Computed values

## diamond cubic Sn
DFT (PBE) results
V/N: 37 Å^3/atom
measured: volume 34.19 Å³/atom (diffraction)

## magnesium oxide MgO in Fm-3m, -1.2% biaxial strain in the (111) plane
DFT (PBE) results
V/N: 10 Å^3/atom
measured: unstrained MgO (Fm-3m): volume 9.34 Å³/atom (diffraction)

## intermetallic Ag$_{2}$CuAl in P3m1
DFT (r2SCAN) results
V/N: 15 Å^3/atom

## WC-type NbN
DFT (PBE) results
V/N: 11 Å^3/atom
measured: volume 10.44 Å³/atom (diffraction)